First-principles data

| Crystal | Symmetry | Case | Functional | Remark | Cell volume per atom [A^3/atom] | experimental value |
|---|---|---|---|---|---|---|
| NbRu3 | I4/mmm | - | r2SCAN | - | 14.6 | - |
| InScN2 | P-3m1 | 25% unlike-species pairs, P-3m1 ordering | PBEsol | - | 13.9 | - |
| Ta2Co12AlGa | I4/mmm | - | PET-OMat-S (machine-learned potential) | - | 11.7 | - |
| SnZn5S2Se4 | C2/m | - | r2SCAN | - | 20.8 | - |
| TiSeS4 | P2/m | (100) biaxial strain, ε = -2.4% | rev-vdW-DF2 | - | 19.5 | - |
| VCuZn2 | P4/mmm | - | N12 | not the ground state | 13.2 | - |
| ScSiGe | Cmcm | - | r2SCAN | - | 17.6 | - |
| Al5Sn3 | P4/mmm | - | PET-OMAD-S (machine-learned potential) | - | 20.3 | - |
| Sn3Ge12Si | R3m | (0001) biaxial strain, ε = -0.8% | SevenNet-l3i5 (machine-learned potential) | - | 25.3 | - |
| MoCoNi2Si5 | Imm2 | (100) biaxial strain, ε = +2% | r2SCAN | - | 13.6 | - |
| AuAlS2 | I-42d | - | revM06 | - | 21.1 | - |
| Nb7Ge | Pm-3 | - | r2SCAN | - | 17.7 | - |
| S | I4/mmm | - | r²SCAN+D3(BJ) | - | 22.1 | S (Fddd): volume = 25.76 Å³/atom (298 K, diffraction) |
| SnSb2Te4 | R-3m | uniaxially strained by -1.5% along [1-100] | r²SCAN+rVV10 | - | 32.5 | unstrained SnSb2Te4 (R-3m): volume = 31.94 Å³/atom (diffraction) |
| LuCuO2 | R-3m | - | LDA | - | 13.9 | - |
| Cd3Hg2S5 | Imm2 | - | r2SCAN | - | 25.7 | - |
| BaSrY2O5 | P-1 | (001) biaxial strain, ε = -0.75% | PET-OMat-S (machine-learned potential) | - | 16.9 | - |
| Y7LuC3N | R3m | - | r²SCAN+SOC | - | 22.2 | - |
| HgTcF6 | C2/m | - | r²SCAN+D3(BJ) | doubtful: two programs disagree under rev-vdW-DF2 | 14.4 | - |
| Sc5Ag4Al | P4/mmm | (100) biaxial strain, ε = +0.75% | LDA | - | 18.7 | - |
| MgLi2SnS4 | P-42m | - | SOGGA | - | 21.5 | - |
| SnGePb4 | Cm | - | PET-OMAD-S (machine-learned potential) | - | 36.9 | - |
| MnCo3 | P4/mmm | - | MEAM (force field) | - | 11.2 | - |
| VMo3S7Se | P3m1 | - | rVV10 | - | 18.7 | - |